DFT results

## Cs₃CaCu₄S₈O₃₂ in #1
r2SCAN+U results
remark: the magnetic order is undecided
largest atomic moment: 1.03 μB
magnetisation: 0.05 T
lead of parallel spins over the best other order: -2 meV per magnetic atom

## Ni3Ga in Pm-3m
r2SCAN results
largest atomic moment: 0.38 μB
magnetisation: 0.25 T
size of the spin polarisation at Fermi level: 59 %
lead of parallel spins over the best other order: 29 meV per magnetic atom
observed: Ni3Ga (Pm-3m): saturation moment per atom = 0.029 μB (doped with 0.1 at.% Fe; printed per Fe atom, magnetization)

## Ni₂Te₃O₈ in #15
r2SCAN+U results
largest atomic moment: 1.70 μB
magnetisation: 0.00 T
lead of parallel spins over the best other order: -8 meV per magnetic atom

## Na2PdF5 in C2/c
r2SCAN+rVV10 results
largest atomic moment: 0.57 μB
magnetisation: 0.00 T
lead of parallel spins over the best other order: -52 meV per magnetic atom

## Zr3Ti2Ga3 in P63/mcm
r2SCAN+rVV10 results
remark: the magnetic order is undecided
largest atomic moment: 0.58 μB
magnetisation: 0.14 T
size of the spin polarisation at Fermi level: 45 %
lead of parallel spins over the best other order: 1 meV per magnetic atom

## MnTiO3 in R3c
r2SCAN+U+rVV10 results
largest atomic moment: 4.14 μB
magnetisation: 0.00 T
lead of parallel spins over the best other order: -22 meV per magnetic atom
observed: ordered moment = 3.9 μB (for Mn, at 2 K, by neutron diffraction)

## Mo₈ScY₇F₄₈ in #148
r2SCAN+U results
remark: the magnetic order is undecided
largest atomic moment: 1.76 μB
magnetisation: 0.00 T
lead of parallel spins over the best other order: 0.0 meV per magnetic atom

## VCo2Ni in P4/mmm
r2SCAN results
largest atomic moment: 1.12 μB
magnetisation: 0.24 T
size of the spin polarisation at Fermi level: 86 %

## Lu2NiMnO6 in P21/c
r2SCAN+U results
largest atomic moment: 2.70 μB
magnetisation: 0.55 T
lead of parallel spins over the best other order: 9 meV per magnetic atom
observed: saturation moment per atom = 0.52 μB (2.5 K, magnetometry)

## Ta₁₈IrLi₁₇O₃₆ in #164
r2SCAN results
largest atomic moment: 1.31 μB
magnetisation: 0.00 T
lead of parallel spins over the best other order: -1 meV per magnetic atom

## mullite-type Mn₂BiO₅
r2SCAN results
largest atomic moment: 3.18 μB
magnetisation: 0.00 T
lead of parallel spins over the best other order: -25 meV per magnetic atom

## Ni₅Ge in #67
r2SCAN results
largest atomic moment: 0.62 μB
magnetisation: 0.00 T
size of the spin polarisation at Fermi level: 0.00 %
lead of parallel spins over the best other order: -4 meV per magnetic atom

## TiZr₂Te₄ in #12
r2SCAN+rVV10 results
largest atomic moment: 1.13 μB
magnetisation: 0.00 T
size of the spin polarisation at Fermi level: 0.00 %
lead of parallel spins over the best other order: -9 meV per magnetic atom

## 4Hb-TaSe2 in P63/mmc
r2SCAN+rVV10 results
largest atomic moment: 0.33 μB
magnetisation: 0.00 T
size of the spin polarisation at Fermi level: 0.00 %
lead of parallel spins over the best other order: -20 meV per magnetic atom

## Zr3B4 in Immm
r2SCAN results
remark: the magnetic order is undecided
largest atomic moment: 0.04 μB
magnetisation: 0.03 T
size of the spin polarisation at Fermi level: 29 %
lead of parallel spins over the best other order: 0.0 meV per magnetic atom

## MnZnO₃ in #161
r2SCAN results
largest atomic moment: 2.47 μB
magnetisation: 0.00 T
lead of parallel spins over the best other order: -5 meV per magnetic atom